## ScTaC2 (R-3m), +0.8% biaxial strain in the (0001) plane
DFT (PBEsol) results
softest optical mode frequency at q = 0 (negative if unstable): 189.0 1/cm

## Mo3InTe3 (#176), (0001) plane strained biaxially by +3%
r2SCAN meta-GGA results
lattice strain perpendicular to the (0001) planes: -0.557 %

## Zr5CuSn3 (P63/mcm)
r2SCAN+rVV10 results
remark: doubtful: it includes the strain energy of another functional's geometry
E_form: -0.63 eV per atom

## GaB3N2P2 (#25)
PBE+D3(BJ) results
electron effective mass: 0.47 m₀

## ordered AlP0.25As0.75 (#38), (001) plane strained biaxially by +0.75%
DFT (PBE) results
maximum first-shell Al–neighbour separation r_max: 2.493 angstrom
lattice strain perpendicular to the (001) planes: -0.716 %

## NbMoS2Se2 (#6)
HSEsol results
calculated E_gap: 0.00 eV

## Bi2SbTe3 (#156), (0001) biaxial strain, ε∥ = +2%, ε⊥ = 0
PET-OMAD-S+D3(BJ) (machine-learned potential) results
E_strain: 6.649 meV/atom
average in-plane stress (σxx + σyy)/2 (tensile > 0): 1.672 GPa

## tetragonal GeS2 (#122)
B3PW91 results
calculated E_gap: 3.62 eV
observed: GeS2 (amorphous): optical gap = 3.07 eV (298 K, Tauc gap)

## SnZnTe2 (#166), under 4 GPa pressure
DFT (PBEsol) results
relative volume variation: -6.166 %

## SrMnO3 (#194), opposite spins on successive (0001) layers
RPBE results
net spin moment: 0.00 μ_B/atom

## Li2VNbO6 (#225)
WC results
remark: doubtful: it includes the strain energy of another functional's geometry
E_form: -2.30 eV per atom

## Ga3PAs2 (#119)
DFT (PBE) results
remark: doubtful
average electronic part of the relative permittivity: 13.17
directionally averaged long-wavelength refractive index: 3.629

## WMo3Se8 (Imm2)
rev-vdW-DF2 results
ρ_calc: 7.438 g/cc
average nearest-neighbour interatomic distance: 2.541 angstrom
lattice parameter a: 3.303 angstrom
b-axis lattice constant: 26.07 angstrom
c-axis length: 5.721 angstrom
mean Se-site bond distance (CN = 3): 2.541 angstrom

## LaBiSc2O6 (P3m1)
DFT (PBEsol) results
calculated E_gap: 1.67 eV

## AlSc2N3 (#71)
DFT (PBE) results
ρ_calc: 4.147 g/cc
average nearest-neighbour interatomic distance: 2.141 angstrom
lattice parameter a: 3.085 angstrom
b-axis lattice constant: 4.466 angstrom
c-axis length: 9.237 angstrom
mean Al-site bond distance (CN = 6): 2.149 angstrom

## AlBNP (#156)
r2SCAN meta-GGA results
average DOS within approximately ±0.2 eV of the Fermi level: 0.130 states/eV per atom

## Ta2O5 (#65)
DFT (PBE) results
remark: doubtful
electron effective mass: 0.40 m₀

## TmCoGa3 (#63)
DFT (PBE) results
E_form: -0.47 eV per atom

## CrBrCl (#129)
PET-OMat-S (machine-learned potential) results
E_form: -0.54 eV per atom

## In2GaAl2P5 (#160), uniaxial strain ε = +2.4% along [1-100]
r2SCAN meta-GGA results
average Poisson strain: -0.585 %

## Cs2LiBiCl6 (#225), under 4 GPa pressure
DFT (PBEsol) results
lattice parameter a: 10.07 angstrom
ρ_calc: 4.519 g/cc
average nearest-neighbour interatomic distance: 2.656 angstrom

## ordered ReSe1.5Te0.5 (#164)
PBE+D3(BJ) results
K0: 42 GPa

## CaZn3O4 (#121), uniaxial ε_[100] = +1%, ε⊥ = 0
DFT (PBEsol) results
directionally averaged hole effective mass (harmonic mean): 1.042 m₀
E_strain: 0.477 meV/atom
uniaxial tensile stress (negative in compression): 1.515 GPa

## Ba2PbSnSe6 (#123)
RPBE results
calculated E_gap: 0.00 eV

## SnGeS2TeSe, sheet, +2% uniaxial strain in its plane, at right angles to a shortest lattice vector
DFT (PBE) results
E_strain: 2.705 meV/atom
in-plane uniaxial stress (+ tensile, − compressive): 1.069 N/m

## GaBP2 (#160)
DFT (PBE) results
directionally averaged hole effective mass (harmonic mean): 0.265 m₀

## PtIn2 (#225)
DFT-LDA results
volume per atom: 20.8 Å³/atom
observed: volume = 21.48 Å³/atom (diffraction)

## PtPI, two-dimensional crystal, biaxial in-plane strain ε = +4%
r2SCAN meta-GGA results
remark: doubtful
conduction band minimum below the vacuum level: 4.07 eV

## SrPbHf2O6 (#123)
SevenNet-0 (machine-learned potential) results
C44: 71.32 GPa
VRH Poisson's ratio: 0.278
longitudinal acoustic velocity (polycrystalline average): 5.709 km s⁻¹
polycrystalline shear wave velocity: 3.168 km s⁻¹
elastic-constant Debye temperature TD: 433.2 K

## ordered Hf0.25Ti0.75O2 (#12), uniaxial strain ε = +0.75% along [001]
HSE06 hybrid DFT results
calculated E_gap: 3.43 eV

## WMoN (#74), +1.5% shear, axes [100] and [001]
DFT (PBEsol) results
average DOS within approximately ±0.2 eV of the Fermi level: 0.499 states/eV per atom
E_strain: 1.147 meV/atom
σ_shear: 2.040 GPa

## Cs2Zn2Cl3Br3 (P-6m2)
PET-OMat-S (machine-learned potential) results
volume per atom: 32.1 Å³/atom